First-principles data

| crystal | space group | case | functional | remark | result | observed |
|---|---|---|---|---|---|---|
| Cd₄HgS₃Te₂ | Cm, no. 8 | Se at the Te position (next to 2 Cd and 2 Hg), 1 in every 6 substituted | DFT-r2SCAN | - | calculated widest gap near the Fermi level 0.609 eV; calculated gap between filled and empty levels 0.609 eV | - |
| CoVO₄ | C2/m, no. 12 | Ti at the vanadium position, 1 in every 6 substituted | DD-r2SCANH | doubtful | calculated widest gap near the Fermi level 1.695 eV | - |
| ZrSiO4 | I41/amd | - | DFT-HSE06 | - | calculated widest gap near the Fermi level 6.442 eV; calculated gap between filled and empty levels 6.442 eV | band gap = 7.1 eV (estimate from synchrotron-excited luminescence spectra) |
| Nb2GeO6 | Cc | - | DFT-PBEsol | - | calculated widest gap near the Fermi level 1.867 eV; calculated gap between filled and empty levels 1.867 eV | - |
| Ga₂AlAsSe₃ | Cm, no. 8 | - | DFT-HSE06 | - | calculated widest gap near the Fermi level 1.231 eV; calculated gap between filled and empty levels 1.231 eV | - |
| MgSn2O3 | Pmmn | - | vdW-DF3-opt2 | - | calculated widest gap near the Fermi level 0.968 eV; calculated gap between filled and empty levels 0.968 eV | - |
| InGa₅P₆ | Pmm2, no. 25 | - | r2SCAN0 | - | calculated widest gap near the Fermi level 3.056 eV; calculated gap between filled and empty levels 3.056 eV | - |
| caesium tetrafluoroaluminate | P-62m, no. 189 | Hg at the Al position, 1 in every 6 substituted | r2SCANh | - | calculated widest gap near the Fermi level 4.787 eV; calculated gap between filled and empty levels 1.628 eV; net spin moment of the cell 1 μB; largest spin moment on one atom 0.346 μB | - |